chernovite (YAsO4): calculated and measured properties

Bulk modulus. Experiment gives 142 GPa (zircon, powder, 300 K, high-pressure XRD). Calculations give 147.7 GPa with LDA, 132.8 GPa with PET-OMAD-S (machine-learned potential), 136.8 GPa with AFQMC on the volume (with the RPA's size correction and r2SCAN's curve), 122.9 GPa with PBE, 145 GPa with r2SCAN+rVV10, 136.6 GPa with PBEsol, 123.7 GPa with SevenNet-l3i5 (machine-learned potential), 136 GPa with HSE06 and 140 GPa with r²SCAN.